Q: What does HSE06 give for CsRbGeF4Br2 (I-4m2)?
A: The calculated band gap is 5.34 eV.

Q: What does PBEsol give for MgZn2O3 (P63mc)?
A: The volume is 11.8 Å³/atom.

Q: What does r²SCAN give for BiInSb2Te6 (Imm2)?
A: The volume is 32.4 Å³/atom.

Q: What does r²SCAN-L give for Ba2WO5 (Pnma) (+1% uniaxial strain along [001])?
A: The calculated band gap is 2.99 eV.
Measurements on unstrained Ba2WO5 (Pnma) find a band gap of 3.9 eV (powder, UV-vis diffuse reflectance).

Q: What does HSE06 give for Sn2Si2CGe3 (Amm2)?
A: The bulk modulus is 78 GPa.

Task: estimate the r²SCAN result for MgPbZnSnTe4 (P2/m) (on the lattice of MgPbCdSnTe4) (remark: without LO-TO splitting).
Answer: highest zone-center phonon 173 cm-1

Task: estimate the PBEsol result for GeSi2 (P-3m1) (at 2 GPa).
Answer: volume 20.4 Å³/atom

Q: What does PBEsol give for NbRhCo4 (F-43m) (remark: without LO-TO splitting)?
A: The highest zone-center phonon is 383 cm-1.

Q: What does PBEsol give for delafossite ScCuO2 (R-3m) (-2.4% uniaxial strain along [0001]) (remark: without LO-TO splitting)?
A: The highest zone-center phonon is 721 cm-1.

Q: What does BEEF-vdW give for FrKI2 (R-3m)?
A: The lowest optical phonon at the zone centre (negative if imaginary) is 40.91 cm⁻¹.

Q: What does WC give for Sc3CoIn2 (P4/mmm) (+2.4% biaxial strain in the (110) plane)?
A: The magnetic moment is 0.05 μB/atom.

Task: estimate the PBEsol result for ordered Hf0.5Zr0.5Mo (P4/mmm).
Answer: lowest optical phonon at the zone centre (negative if imaginary) 96.23 cm⁻¹